First-principles data

Task: estimate the HSE06+D3(BJ)-ATM result for InSc3N4 (P-6m2) (+2.25% shear strain between [11-20] and [0001]).
Answer: theoretical minimum direct band gap 2.174 eV

Task: estimate the LDA result for Ag2ZnSnS4 (I-4).
Answer: theoretical minimum direct band gap 0.372 eV

Task: estimate the HSE06@PBE result for W3MoS4Se4 (Cm, monoclinic).
Answer: theoretical minimum direct band gap 1.793 eV

Q: What does SCAN give for hexagonal CdTe?
A: The theoretical minimum direct band gap is 0.995 eV.
Experimentally, CdTe (P63mc) has a band gap of 1.47 eV (film, UV-Vis absorption).

Q: What does HSE06@PBE give for Sn4Ge4Te9S3 (P1, triclinic) (-4.5% uniaxial strain parallel to [100])?
A: The theoretical minimum direct band gap is 0.649 eV.

Q: What does HSE03 give for zinc blende SiGe?
A: The theoretical minimum direct band gap is 1.992 eV.

Task: estimate the GFN1-xTB (tight binding) result for a 2D slab of W3Se5S (biaxial in-plane strain ε = +0.5%).
Answer: theoretical minimum direct band gap 1.993 eV

Task: estimate the HSE06@PBE result for sodium lanthanum oxide (NaLaO2) (R-3m, rhombohedral).
Answer: theoretical minimum direct band gap 5.934 eV

Q: What does HSE06@PBE give for Cd2ZnF6 (Immm) (at 12 GPa)?
A: The theoretical minimum direct band gap is 5.617 eV.

Task: estimate the HSE06@PBE result for SnCdO2 (P4mm) (on the lattice of SnZnO2).
Answer: theoretical minimum direct band gap 1.539 eV

Q: What does HSE06@PBE give for AlAsO4 (P3221) (on the lattice of AlPO4)?
A: The theoretical minimum direct band gap is 6.134 eV.

Q: What does PBE give for scandium niobium oxide (ScNbO4) (P-4m2, tetragonal) (at a pressure of 2 GPa)?
A: The theoretical minimum direct band gap is 2.157 eV.
In experiments on ScNbO4 (monoclinic wolframite-type, P2/c) at ambient pressure, the band gap is 4.8 eV (powder, UV-vis diffuse reflectance).

Task: estimate the r²SCAN result for BaTiO2S (Pmm2, orthorhombic) (ε_biax = -2.4% in the (010) plane).
Answer: theoretical minimum direct band gap 1.845 eV

Q: What does HSE06@PBE give for Si2CO6 (C2, monoclinic) (+2.4% uniaxial strain parallel to [010])?
A: The theoretical minimum direct band gap is 8.501 eV.

Task: estimate the PBEsol result for GaSc2BN4 (P3m1, trigonal).
Answer: theoretical minimum direct band gap 2.284 eV

Q: What does HSE06@PBE give for gallium aluminum nitride (Ga5AlN6) (Cm, monoclinic) (ε_biax = +1.5% in the (100) plane)?
A: The theoretical minimum direct band gap is 3.021 eV.

Task: estimate the HSE06@PBE result for Mo2SSe3 (P3m1, trigonal) (ε_biax = +0.75% in the (0001) plane).
Answer: theoretical minimum direct band gap 1.585 eV

Task: estimate the HSE06@PBE result for MgCdGe2P4 (I-4, tetragonal) (ε_biax = +2.4% in the (001) plane).
Answer: theoretical minimum direct band gap 1.880 eV

Q: What does HSEsol give for Bi2YAlO6 (P4/mmm)?
A: The theoretical minimum direct band gap is 0.698 eV.

Task: estimate the HSE06@PBE result for AgGaTe2 (I-42d).
Answer: theoretical minimum direct band gap 0.907 eV
Experiment gives it a band gap of 1.32 eV (chalcopyrite, direct).

Task: estimate the HSEsol result for silver lithium copper sulfide (AgLi2CuS2) (P-6m2, hexagonal) (at a pressure of 12 GPa).
Answer: theoretical minimum direct band gap 1.021 eV

Q: What does MS2 give for YTlBr4 (Cmmm) (+0.75% uniaxial strain along [001])?
A: The theoretical minimum direct band gap is 3.174 eV.

Q: What does HSE06 give for Au2Al2Se3Te (C2, monoclinic)?
A: The theoretical minimum direct band gap is 1.723 eV.

Task: estimate the HSE06@PBE result for Ga6Al2NP7 (Pm, monoclinic) (ε_biax = +0.8% in the (100) plane).
Answer: theoretical minimum direct band gap 1.451 eV